First-principles data

r²SCAN predicts that a (110)-oriented TaSn surface (P2₁3) has a work function of 4.6 eV.

r²SCAN predicts that a (10-11)-oriented Chevrel-phase Mo₃Te₄ surface has an adsorption energy of H by r2SCAN of 0.15 eV, an adsorption energy of S by r2SCAN of 0.13 eV and an adsorption energy of H less that of S by r2SCAN of 0.02 eV.

r2SCAN+rVV10 predicts that LiMg₈Ge₄ (Pm-3m) has a volume of 20 Å³/atom.

r2SCANh gives MgZn₂O₃ (Imm2) a computed least direct gap of 2.89 eV, a density of 4.79 g/cm³ and an energy above competing phases of 51 meV/atom. In experiments on MgZn2O3 (alloy, P63mc), the band gap is 3.99 eV (film, optical transmission).

r²SCAN gives Sc17B36Sb (R-3m) a shear modulus of 191 GPa and a Young's modulus of 429 GPa.

r²SCAN gives Ni7Sn (P-6m2) a bulk modulus of 192 GPa.

r²SCAN predicts that the (100) surface of Mg7NiSc16O32 (P-43m) has a surface energy of 1.3 J/m2.

r²SCAN predicts that the (041) surface of Sc2CoSn6 (Cmmm) (no spin) has a surface energy of 0.9 J/m2.

the study of doping limits (r2SCAN+rVV10, against HSE06's band edges) gives PbLa₂Se₄ (I-42d) a n-type doping limit below the conduction-band bottom of 0.68 eV and a p-type doping limit above the valence-band top of 1.38 eV.

r²SCAN gives a (310)-oriented HfZr₄C₄ surface (I4/m) a surface energy of 1.9 J/m2.

the study of doping limits (r2SCAN+rVV10, against HSE06's band edges) gives ordered Cu₂Cd₀.₅Zn₀.₅SnS₄ (P-42m) a n-type doping limit below the conduction-band bottom of 0.45 eV and a p-type doping limit above the valence-band top of 0.20 eV.

r2SCAN+rVV10 predicts that CsAg3Se2 (C2/m) has a volume of 26 Å³/atom. As measured, it has a volume of 26.02 Å³/atom (diffraction).

r²SCAN predicts that a neutral Si-site vacancy in zinc silicate phase III has a change of the net moment by a vacancy of 0.00 μB.

r²SCAN predicts that ordered AgAlTe₀.₅S₁.₅ (C2) has a density of 4.39 g/cm³, an energy above competing phases of 49 meV/atom and a cohesive energy of 3.77 eV/atom.

r²SCAN gives Os₃Si (P4/mmm) a density of 18.62 g/cm³, an energy above competing phases of 135 meV/atom, a cohesive energy of 7.25 eV/atom and a states at Fermi level of 0.46 per eV per atom.

r²SCAN gives a (100)-oriented Lu₂Cu₂Sn surface (P4/mbm) a work function of 3.4 eV.

PBEsol gives Zr₅Sb₃S (P6₃/mcm) a density of 7.75 g/cm³, an energy above competing phases of -24 meV/atom and a states at Fermi level of 0.51 per eV per atom.

DD-RSH-CAM with spin-orbit coupling gives K2AgTaS4 (Fddd) a computed band gap of 4.5 eV.

r2SCAN+rVV10 predicts that LiAlMo2O8 (P-1) has a volume of 12 Å³/atom. Measurements on it find a volume of 12.83 Å³/atom (diffraction).

RPBE gives the (210) surface of TaNiGe (Pnma) an adsorption energy of whole N2 in RPBE of -0.48 eV.

r²SCAN predicts that the (001) surface of Co4Al3Ge (Pmmm) (remark: on the CoAl side of (001), next to Al and Co) has a barrier to splitting adsorbed N2 in r2SCAN of 2.21 eV, a barrier to splitting gaseous N2 in r2SCAN of 1.41 eV, an energy of N2's fragments side by side in r2SCAN of -0.69 eV and a transition-state energy for splitting N2 in r2SCAN of 1.409 eV.

r2SCAN+rVV10 predicts that CrSiTe3 (R-3) has a density of 5.48 g/cm³, an energy above competing phases of -51 meV/atom and a cohesive energy of 3.52 eV/atom. In experiments on it, the density is 5.621 g/cm³ (hexagonal, calculated from X-ray cell).

r2SCANh predicts that ordered CdTe₀.₈Se₀.₂ (P3m1) has a magnetic moment of 0.0 μB/atom.

r²SCAN gives Na₄US₅ (I4/m) an elongation of the equilibrium shape of 1.22, a flatness of the equilibrium shape of 1, a share of the equilibrium shape on its main form of face of 71 %, a mean surface energy of the equilibrium shape of 0.30 J/m², a formation energy of a 5 nm particle of -1.386 eV per atom and a sphericity of the equilibrium shape of 0.80.

r²SCAN predicts that a (102)-oriented V₅SiC₂ surface (I4/mcm) has a surface energy of 3.0 J/m2.

r2SCAN0 predicts that Sr₂₆PbO₂₇ (Fm-3m) has a volume of 17 Å³/atom.

r2SCAN, against HSE06's band edges predicts that a substitutional Sr impurity at the La site in LaMo₂SbO₉ (C2/c) has a defect's donor level, below the conduction-band bottom of 3.33 eV, a defect's acceptor level, above the valence-band top of 1.07 eV and a defect's deepest level, from the nearer band edge of 1.07 eV.

r2SCAN+rVV10 gives the (101) surface of CuBe2GaTe4 (I-42m) a surface energy of 0.7 J/m2.

r²SCAN gives MgZnGeS4 (I-4) an energy above competing phases of 49 meV/atom and a cohesive energy of 3.58 eV/atom.

HSE06 predicts that ScGeO₃ (P-31m) has a magnetic moment of 0.0 μB/atom.

r²SCAN predicts that a (0001)-oriented MnSnTeO₆ surface (P321) has a surface energy of 1.1 J/m2.

r²SCAN gives a (510)-oriented Co₇Al₃ surface (C2/m) a work function of 4.9 eV.